{"compound": "Sn₂Au₃Ni₃", "space_group": "R3̄m", "system": "+3% (101̄0) biaxial strain", "method": "r2SCAN", "lattice constant c [angstrom]": 24.87, "ρ [g/cm3]": 12.60, "mean distance to the closest neighbouring atom [angstrom]": 2.587, "min. Sn–1NN distance [angstrom]": 2.474, "distance from Sn to its farthest first-shell neighbor [angstrom]": 2.994, "(101̄0) out-of-plane strain [%]": -3.844}
{"compound": "corundum V2O3", "space_group": "R-3c", "system": "-1% biaxial strain in the (10-10) plane", "method": "PBEsol", "lattice constant c [angstrom]": 14.10, "ρ [g/cm3]": 5.346, "mean distance to the closest neighbouring atom [angstrom]": 1.938, "min. V–1NN distance [angstrom]": 1.938, "distance from V to its farthest first-shell neighbor [angstrom]": 2.013, "(101̄0) out-of-plane strain [%]": 1.097, "experimental value": "unstrained V2O3 (R-3c): density = 4.843 g/cm³ (295.2 K); unstrained V2O3 (karelianite, R-3c): a = 4.954, c = 14.008 Å"}
{"compound": "ordered Pt₂Ge₁.₅Si₁.₅", "space_group": "P6̄m2", "system": "uniaxial strain ∥ [112̄0]: +2%", "method": "PBE", "lattice constant c [angstrom]": 12.34, "ρ [g/cm3]": 10.34, "mean distance to the closest neighbouring atom [angstrom]": 2.526, "min. Pt–1NN distance [angstrom]": 2.474, "distance from Pt to its farthest first-shell neighbor [angstrom]": 2.785, "mean strain normal to the load axis [%]": -0.822}
{"compound": "Au₅Ba", "space_group": "P6/mmm", "method": "PBEsol", "remark": "doubtful", "lattice constant c [angstrom]": 4.514, "experimental value": "a = 5.69, c = 4.542 Å (diffraction)"}
{"compound": "AgCuIn2Se2S2", "space_group": "P-4", "system": "+1.6% biaxial strain in the (100) plane", "method": "PBE", "lattice constant c [angstrom]": 11.93, "ρ [g/cm3]": 5.087, "mean distance to the closest neighbouring atom [angstrom]": 2.465, "min. Se–1NN distance [angstrom]": 2.486, "distance from Se to its farthest first-shell neighbor [angstrom]": 2.655, "(100) out-of-plane strain [%]": -2.271}
{"compound": "cinnabar (HgS)", "system": "-2.25% (101̄0) biaxial strain", "method": "PBE+D3(BJ)", "lattice constant c [angstrom]": 9.297, "ρ [g/cm3]": 8.318, "mean distance to the closest neighbouring atom [angstrom]": 2.411, "min. S–1NN distance [angstrom]": 2.407, "distance from S to its farthest first-shell neighbor [angstrom]": 2.416, "(101̄0) out-of-plane strain [%]": 2.060, "experimental value": "unstrained HgS (cinnabar, P3121): a = 4.15, c = 9.5 Å, density = 8.1 g/cm³"}
{"compound": "L10 NiCu", "system": "uniaxial strain ∥ [100]: +3%", "method": "PBEsol", "lattice constant c [angstrom]": 3.467, "ρ [g/cm3]": 9.324, "mean distance to the closest neighbouring atom [angstrom]": 2.472, "min. Cu–1NN distance [angstrom]": 2.472, "distance from Cu to its farthest first-shell neighbor [angstrom]": 2.540, "mean strain normal to the load axis [%]": -1.048}
{"compound": "YLaO₃", "space_group": "P3̄m1", "system": "+1% (101̄0) biaxial strain", "method": "PBEsol", "lattice constant c [angstrom]": 11.95, "ρ [g/cm3]": 6.218, "mean distance to the closest neighbouring atom [angstrom]": 2.321, "min. Y–1NN distance [angstrom]": 2.246, "distance from Y to its farthest first-shell neighbor [angstrom]": 2.250, "(101̄0) out-of-plane strain [%]": -1.206}
{"compound": "AlNi", "space_group": "R3̄m", "system": "uniaxial strain ∥ [11̄00]: +1.6%", "method": "PBEsol", "lattice constant c [angstrom]": 11.56, "ρ [g/cm3]": 5.796, "mean distance to the closest neighbouring atom [angstrom]": 2.480, "min. Al–1NN distance [angstrom]": 2.480, "distance from Al to its farthest first-shell neighbor [angstrom]": 2.729, "mean strain normal to the load axis [%]": -0.469, "experimental value": "unstrained AlNi (Pm-3m): density = 5.86 g/cm³"}
{"compound": "LiOsO3", "space_group": "R-3c", "system": "+1.5% biaxial strain in the (10-10) plane", "method": "PBEsol", "lattice constant c [angstrom]": 13.21, "ρ [g/cm3]": 8.213, "mean distance to the closest neighbouring atom [angstrom]": 1.922, "min. Li–1NN distance [angstrom]": 1.914, "distance from Li to its farthest first-shell neighbor [angstrom]": 1.927, "(101̄0) out-of-plane strain [%]": -1.346, "experimental value": "unstrained LiOsO3 (R-3c): a = 5.064, c = 13.211 Å (300 K, neutron powder diffraction)"}
{"compound": "Sn₃Ag₂Au", "space_group": "Fmm2", "system": "uniaxial strain ∥ [100]: -3%", "method": "PBEsol", "remark": "doubtful", "lattice constant c [angstrom]": 9.657}
{"compound": "Ta₅N₆", "space_group": "P6₃/mcm", "system": "uniaxial strain ∥ [112̄0]: +0.8%", "method": "PBE", "lattice constant c [angstrom]": 10.43, "ρ [g/cm3]": 13.27, "mean distance to the closest neighbouring atom [angstrom]": 2.154, "min. Ta–1NN distance [angstrom]": 2.139, "distance from Ta to its farthest first-shell neighbor [angstrom]": 2.212, "mean strain normal to the load axis [%]": -0.199, "experimental value": "unstrained Ta5N6 (hexagonal, P63/mcm): a = 5.213, c = 10.426 Å"}
{"compound": "Hg₃SSeTe", "space_group": "P3m1", "method": "PBE", "remark": "doubtful", "lattice constant c [angstrom]": 10.95}
{"compound": "ZnZr₄GeC₂", "space_group": "P6̄m2", "system": "uniaxial strain ∥ [112̄0]: -2.4%", "method": "PBE", "lattice constant c [angstrom]": 14.18, "ρ [g/cm3]": 6.531, "mean distance to the closest neighbouring atom [angstrom]": 2.451, "min. C–1NN distance [angstrom]": 2.279, "distance from C to its farthest first-shell neighbor [angstrom]": 2.320, "mean strain normal to the load axis [%]": 0.665}
{"compound": "TiSnPbSrO₆", "space_group": "I4̄", "system": "-1.5% (100) biaxial strain", "method": "LDA", "lattice constant c [angstrom]": 7.852, "ρ [g/cm3]": 7.702, "mean distance to the closest neighbouring atom [angstrom]": 2.058, "min. O–1NN distance [angstrom]": 1.913, "distance from O to its farthest first-shell neighbor [angstrom]": 2.029, "(100) out-of-plane strain [%]": 1.331}
{"compound": "ordered Sc₀.₈In₀.₂N", "space_group": "R3̄m", "system": "uniaxial strain ∥ [112̄0]: +0.75%", "method": "r2SCAN", "lattice constant c [angstrom]": 39.10, "ρ [g/cm3]": 5.148, "mean distance to the closest neighbouring atom [angstrom]": 2.257, "min. In–1NN distance [angstrom]": 2.305, "distance from In to its farthest first-shell neighbor [angstrom]": 2.319, "mean strain normal to the load axis [%]": -0.143}
{"compound": "NbTaTiC₃", "space_group": "P3m1", "system": "+0.75% (101̄0) biaxial strain", "method": "LDA", "lattice constant c [angstrom]": 7.608, "ρ [g/cm3]": 9.381, "mean distance to the closest neighbouring atom [angstrom]": 2.177, "min. Ti–1NN distance [angstrom]": 2.154, "distance from Ti to its farthest first-shell neighbor [angstrom]": 2.186, "(101̄0) out-of-plane strain [%]": -0.461}
{"compound": "MnIrGa2", "space_group": "P4/mmm", "system": "-1% uniaxial strain along [100]", "method": "PBEsol", "lattice constant c [angstrom]": 6.534, "ρ [g/cm3]": 12.03, "mean distance to the closest neighbouring atom [angstrom]": 2.595, "min. Ir–1NN distance [angstrom]": 2.606, "distance from Ir to its farthest first-shell neighbor [angstrom]": 3.267, "mean strain normal to the load axis [%]": 0.370}
{"compound": "SnSi₆C₇", "space_group": "R3m", "system": "uniaxial strain ∥ [112̄0]: +1.5%", "method": "PBE", "lattice constant c [angstrom]": 54.55, "ρ [g/cm3]": 3.862, "mean distance to the closest neighbouring atom [angstrom]": 1.907, "min. C–1NN distance [angstrom]": 1.851, "distance from C to its farthest first-shell neighbor [angstrom]": 2.062, "mean strain normal to the load axis [%]": -0.229}
{"compound": "Ni₂CoRuSi₈", "space_group": "R3̄m", "system": "+3.6% (112̄0) biaxial strain", "method": "PBE", "lattice constant c [angstrom]": 39.69, "ρ [g/cm3]": 4.934, "mean distance to the closest neighbouring atom [angstrom]": 2.367, "min. Si–1NN distance [angstrom]": 2.337, "distance from Si to its farthest first-shell neighbor [angstrom]": 3.193, "(112̄0) out-of-plane strain [%]": -3.850}
{"compound": "Sn₂CdAu", "space_group": "P6̄m2", "system": "uniaxial strain ∥ [112̄0]: +1.2%", "method": "PBE", "lattice constant c [angstrom]": 11.50, "ρ [g/cm3]": 8.759, "mean distance to the closest neighbouring atom [angstrom]": 2.891, "min. Sn–1NN distance [angstrom]": 2.875, "distance from Sn to its farthest first-shell neighbor [angstrom]": 3.128, "mean strain normal to the load axis [%]": -0.456}
{"compound": "PbMgI4", "space_group": "R-3m", "method": "rev-vdW-DF2", "remark": "doubtful", "lattice constant c [angstrom]": 21.91}
{"compound": "MoSSe", "space_group": "P6̄m2", "system": "uniaxial strain ∥ [112̄0]: -1.5%", "method": "PBE+D3(BJ)", "lattice constant c [angstrom]": 12.41, "ρ [g/cm3]": 6.284, "mean distance to the closest neighbouring atom [angstrom]": 2.456, "min. S–1NN distance [angstrom]": 2.405, "distance from S to its farthest first-shell neighbor [angstrom]": 2.417, "mean strain normal to the load axis [%]": 0.268}
{"compound": "Sn₂Cs₂Cl₃Br₃", "space_group": "P4̄m2", "system": "uniaxial strain ∥ [100]: +3.6%", "method": "PBE", "lattice constant c [angstrom]": 11.48, "ρ [g/cm3]": 3.559, "mean distance to the closest neighbouring atom [angstrom]": 3.115, "min. Cs–1NN distance [angstrom]": 3.982, "distance from Cs to its farthest first-shell neighbor [angstrom]": 4.251, "mean strain normal to the load axis [%]": -0.525}
{"compound": "Hg₃SeTe₂", "space_group": "I4̄m2", "method": "PBEsol", "remark": "doubtful", "lattice constant c [angstrom]": 19.00}
{"compound": "Al₈Te₃Se₃S₂", "space_group": "Pm", "method": "r2SCAN+D3(BJ)", "remark": "doubtful", "lattice constant c [angstrom]": 16.72}
{"compound": "ordered W₀.₂Mo₀.₈", "space_group": "I4/m", "system": "+1.5% (100) biaxial strain", "method": "LDA", "lattice constant c [angstrom]": 3.159, "ρ [g/cm3]": 12.26, "mean distance to the closest neighbouring atom [angstrom]": 2.690, "min. Mo–1NN distance [angstrom]": 2.688, "distance from Mo to its farthest first-shell neighbor [angstrom]": 2.737, "(100) out-of-plane strain [%]": -1.254}
{"compound": "PbZrO2Se", "space_group": "P4mm", "system": "-1% biaxial strain in the (100) plane", "method": "PBE", "lattice constant c [angstrom]": 6.098, "ρ [g/cm3]": 6.863, "mean distance to the closest neighbouring atom [angstrom]": 2.297, "min. Se–1NN distance [angstrom]": 2.599, "distance from Se to its farthest first-shell neighbor [angstrom]": 2.599, "(100) out-of-plane strain [%]": 0.803}
{"compound": "MgSr₄Li", "space_group": "I422", "system": "+3% (100) biaxial strain", "method": "PBEsol", "lattice constant c [angstrom]": 7.143, "ρ [g/cm3]": 2.424, "mean distance to the closest neighbouring atom [angstrom]": 3.611, "min. Sr–1NN distance [angstrom]": 3.630, "distance from Sr to its farthest first-shell neighbor [angstrom]": 4.669, "(100) out-of-plane strain [%]": -3.538}
{"compound": "TaZr₄C₅", "space_group": "I4/mmm", "system": "uniaxial strain ∥ [100]: -1.6%", "method": "PBEsol", "lattice constant c [angstrom]": 23.14, "ρ [g/cm3]": 8.225, "mean distance to the closest neighbouring atom [angstrom]": 2.271, "min. C–1NN distance [angstrom]": 2.220, "distance from C to its farthest first-shell neighbor [angstrom]": 2.396, "mean strain normal to the load axis [%]": 0.359}
{"compound": "ordered Hf₀.₅Zr₀.₅O₂", "space_group": "P4̄m2", "system": "+3% (100) biaxial strain", "method": "r2SCAN", "lattice constant c [angstrom]": 5.372, "ρ [g/cm3]": 7.958, "mean distance to the closest neighbouring atom [angstrom]": 2.053, "min. Zr–1NN distance [angstrom]": 2.038, "distance from Zr to its farthest first-shell neighbor [angstrom]": 2.092, "(100) out-of-plane strain [%]": -2.291}
{"compound": "ScPb2SbO6", "space_group": "P4/mmm", "system": "+2.4% biaxial strain in the (100) plane", "method": "r2SCAN", "lattice constant c [angstrom]": 4.170, "ρ [g/cm3]": 8.156, "mean distance to the closest neighbouring atom [angstrom]": 2.164, "min. Sc–1NN distance [angstrom]": 2.085, "distance from Sc to its farthest first-shell neighbor [angstrom]": 2.116, "(100) out-of-plane strain [%]": -1.731}